First-principles data

With r2SCAN, we obtain for Ba2Mn2SnP4 (P-4m2) a calculated E_gap of 0.33 eV.

Calculations on Gd2PtGe (Amm2) with r2SCAN yield an incompressibility of 93 GPa.

Calculations on Ca2AuBi (Cmcm) with PBE yield a formation enthalpy of -0.78 eV atom⁻¹.

Calculations on NaCoPt2O6 (R3) with the learned potential PET-OMATPES, at its own relaxed structure and not DFT's yield a MLIP-optimized volume of 13.09 Å³ per atom, a formation energy after relaxation with a machine-learned potential only of -0.993 eV atom⁻¹ and a distance to the convex hull for the structure optimised solely with a machine-learnt potential of 7 meV per atom.

With the learned potential PET-OMATPES, at its own relaxed structure and not DFT's, we obtain for Cs2V2O5 (I41/amd) an equilibrium volume predicted by a machine-learned interatomic potential of 17.82 Å³ per atom, a formation energy from a machine learning potential at its own optimized geometries of -2.209 eV atom⁻¹ and a ML-potential decomposition energy (negative if stable, all structures relaxed with the same potential) of 272 meV per atom.

Calculations on LiClO4 (I41/amd) with r2SCAN yield a calculated smallest direct band-gap energy E_g,dir of 6.76 eV.

In the lab, Zn2GeO4 (R-3) shows a bulk modulus of 117.8 GPa (powder, 295 K, synchrotron X-ray diffraction in a diamond anvil cell). With PBE, we obtain for cubic spinel Zn2GeO4 (Fd-3m) an incompressibility of 167 GPa.

Calculations on K2NaMnF6 (I4/mmm) with r2SCAN+U yield a calculated E_gap of 1.67 eV.

Calculations on Y2Ni9Be8 (R-3m) with r2SCAN yield a formation enthalpy of -0.31 eV atom⁻¹.

With r2SCAN, we obtain for Na2LiCuTe2 (P-4m2) a formation enthalpy of -0.89 eV atom⁻¹.

With r2SCAN+D4, we obtain for CuSi2O5 (Ama2) (remark: the magnetic order is undecided) a net spin moment of 0.12 μ_B/atom.

Experiment gives TlNO2 (CsCl type, Pm-3m) a density of 5.7 g/cm³ (single crystal, displacement in xylene). With r2SCAN+rVV10, we obtain for TlNO2 (Amm2) a theoretical density of 6.44 g cm⁻³, an energy above the convex hull of competing phases of 165 meV per atom and an E_coh of 3.67 eV atom⁻¹.

With r2SCAN, we obtain for Rb2BiCl4 (I4/mcm) a theoretical density of 3.59 g cm⁻³, an energy above the convex hull of competing phases of 69 meV per atom, an E_coh of 3.00 eV atom⁻¹ and a DOS at E_F of 0.05 per eV per atom.

With r2SCAN+U, we obtain for NiPdPt2O6 (Immm) a cell volume per atom of 11.0 Å³ per atom.

Calculations on Li5ON (R-3m) with r2SCAN yield a cell volume per atom of 8.3 Å³ per atom.

Calculations on Li2AuF5 (I4/mcm) with HSE06 yield a formation enthalpy of -2.06 eV atom⁻¹.